Computed values

Formula; Symmetry; System; Functional; Remark; Result; experimental value
AsGa₅Sb₄(100) surface; I4̄; 9.5 Å film; PBEsol; -; "⟨d_NN⟩ 2.611 Å; slab thickness d between the centres of the outermost atoms 8.478 Å; smallest interatomic separation 2.490 Å"; -
GeMoSi₃W(010) surface; Amm2; 9.2 Å film; PET-OMat-S (machine-learned potential); -; surface energy σ 1.84 J/m^2; -
Al₃As₆Ga₂In; P1; -; revPBE+D3(BJ); -; "computed maximum bandgap in the neighbourhood of the Fermi energy 0.705 eV; computed HOMO-LUMO gap 0.705 eV"; -
monoclinic zirconium oxide(001) surface; P2₁/c; 10.6 Å film; PBE; -; EA 3.18 eV; ZrO2 (phase not stated): electron affinity = 2.4 eV
Li2SiGeO5; Cc; -; AM05; doubtful; hole eff. mass (directional harmonic avg.) 3.555 mₑ; -
N₃Nb₂Ta(101̄0) surface; R32; 4.4 Å film; r2SCAN; -; WF 3.96 eV; -
AlIn₄Sb₅(112̄0) surface; R3m; 4.6 Å film; PBEsol; -; EA 3.78 eV; -
HfSn3O8; I-42m; -; HSEsol; -; computed electronic band gap 2.93 eV; -
NaCl-type tin monoarsenide(001) surface; -; 17.1 Å film; PBEsol; -; WF 4.39 eV; -
Si₄TiZr; Amm2; V_Si⁰ defect (site 2 of 4), 30-atom cell; r2SCAN; -; "mean outward displacement of first-shell atoms from the defect site -0.063 Å; max. displacement of host atoms 0.329 Å"; -
ZrSSe; -; neutral Se vacancy (site 2 of 3) in a sheet, 24-atom cell; LDA; -; highest spin magnetic moment among all atomic sites 0.000 μB; -
TaMo3S4Se4; P3m1; neutral Se vacancy (site 1 of 4), 36-atom cell; rev-vdW-DF2; -; average DOS within approximately ±0.4 eV of the Fermi level 0.242 states/eV per atom; -
4H-carborundum; -; Cᵢ⁰ defect, 72-atom cell; r2SCAN; -; "net spin magnetisation per cell 2 μB; highest spin magnetic moment among all atomic sites 0.240 μB"; -
tsumoite (bismuth monotelluride); -; Se_Te defect (site 2 of 3), 5.56% Se; LDA; -; computed HOMO-LUMO gap 0.000 eV; -
TiGeSi2C2Sn2; P3m1; -; PBE; -; net magnetization 0.29 μB per atom; -
C₂NTi₃; Immm; -; PET-OMAD-S (machine-learned potential); -; ΔH_f -1.32 eV/atom; -
fcc platinum; -; -; PBEsol; -; mean atomic volume 15.0 A^3/atom; volume = 15.09 Å³/atom (diffraction)
GeSi3; Pm; neutral Si vacancy (site 3 of 9), 24-atom cell, Si-rich; PBEsol; -; formation energy E_f 2.71 eV; -
Ca₂MgPdPt(100) surface; Imm2; 8.7 Å film; PBE; -; "⟨d_NN⟩ 2.737 Å; slab thickness d between the centres of the outermost atoms 6.676 Å; smallest interatomic separation 2.593 Å"; -
diamond cubic elemental silicon(111) surface; Fd3̄m; 6.3 Å film, hydrogen-capped; PBE; -; EA 3.51 eV; -
HfSeTe; P3m1; 2D form, 2 layers; PBE+D3(BJ); doubtful; WF 4.76 eV; -
Cd₂O₇Zn₅; R3m; V_Zn⁰ defect (site 2 of 5), 42-atom cell, from the pure elements; PBE; -; formation energy E_f 5.40 eV; -
AlCNW(112̄0) surface; P3m1; 7.8 Å film; PBE; -; WF 4.17 eV; -
CdMgO₆Zn₄(010) surface; Cm; 10.0 Å film; vdW-DF-cx; doubtful: it includes the strain energy of another functional's geometry; surface energy σ 1.27 J/m^2; -